First-principles data

rock-salt WC
functional: r²SCAN
volume: 10.4 Å³/atom
expt.: WC (P-6m2): volume = 10.32 Å³/atom (diffraction)